Task: estimate the DFT (PBEsol) result for γ-lithium metaborate ((001) in-plane biaxial strain of -0.75%).
Answer: isotropic aggregate V_S 6.283 km s⁻¹ and Debye temperature derived from elastic moduli 1076 K

Q: What does PBE+D3 give for AgIn intermetallic in P-6m2 (remark: without LO-TO splitting)?
A: The highest phonon wavenumber at q = 0 (without LO–TO splitting) is 155 cm-1.

Task: estimate the r2SCAN+D3(BJ) result for Ti2RuCu in P4mm.
Answer: formation enthalpy -0.2 eV atom⁻¹

Task: estimate the DFT-LDA result for ScAg2Ga intermetallic in Fm-3m.
Answer: bulk elastic modulus 119 GPa

Task: estimate the HSE06@PBE result for ordered In0.5Ga0.5N in P-4m2.
Answer: calculated electronic band gap 1.3 eV
Measurements on In0.5Ga0.5N (alloy, wurtzite, P63mc) find a band gap of 1.75 eV (film, 295 K, optical absorption).

Q: What does PET-MAD-S 1.6 (machine-learned potential) give for L12 NbRh3?
A: The G_H is 134.6 GPa, the isotropic Young's modulus in the Voigt–Reuss–Hill (VRH) scheme is 339.9 GPa, the C11 is 368.5 GPa, the C12 is 174.2 GPa, the C44 is 167.4 GPa and the Poisson's ratio from the Hill-averaged bulk and shear moduli is 0.263.

Task: estimate the DFT (PBEsol) result for the strontium magnesium antimonide SrMg2Sb2 in P-3m1.
Answer: formation enthalpy -0.8 eV atom⁻¹

Q: What does DFT (PBEsol) give for fluorite-type LaH2 in Fm-3m?
A: The Debye temperature derived from elastic moduli is 336.4 K.
Experiment gives it a Debye temperature of 348 K (calorimetric, low-temperature heat capacity).

Task: estimate the DFT-LDA result for rutile-type magnesium dihydride.
Answer: calculated electronic band gap 2.8 eV

Task: estimate the r2SCAN meta-GGA result for AlB2-type TiB2 in P6/mmm (-1% biaxial strain in the (0001) plane).
Answer: frequency of the lowest Γ-point optical mode (negative values denote imaginary frequencies) 527.1 cm-1, ρ_ph(300 K) in the ab plane 5.582 μΩ cm, phonon-limited electrical resistivity ρ_c at 300 K 7.071 μΩ cm, λ_e-ph 0.110 and mean free path l_e of conduction electrons at 300 K 40.74 nm
Experimentally, unstrained TiB2 (P6/mmm) has a resistivity of 7 μΩ cm and a resistivity of 6.5 μΩ cm (single crystal, along c, 293 K).

Task: estimate the WC result for 2H-AgGaO2 in P63/mmc (remark: doubtful).
Answer: hole effective mass m_h* harmonically averaged over directions 1.493 m₀

Task: estimate the DFT (PBE) result for ordered Cd0.5Hg0.5S0.5Se0.5 in P3m1.
Answer: volume per atom 28 Å³ per atom

Q: What does HSE06 hybrid DFT give for cuprite (dicopper oxide) (under 16 GPa pressure)?
A: The calculated electronic band gap is 2.1 eV.
Measurements on Cu2O (Pn-3m) at ambient pressure find a band gap of 2.17 eV (300 K, direct).

Q: What does AM05 give for wurtzite zinc monoxide in P63mc ((0001) in-plane biaxial strain of +2%)?
A: The volume per atom is 12 Å³ per atom.
Experimentally, unstrained ZnO (P63mc) has a volume of 11.90 Å³/atom (293 K, diffraction).

Q: What does r2SCAN+SOC give for rock-salt thallous bromide in Fm-3m?
A: The calculated electronic band gap is 2.1 eV.
In experiments on TlBr (cubic, Pm-3m), the band gap is 2.68 eV (298 K).

Task: estimate the DFT (PBEsol) result for ordered Sc0.5Ga0.5N in R3m.
Answer: bulk elastic modulus 159 GPa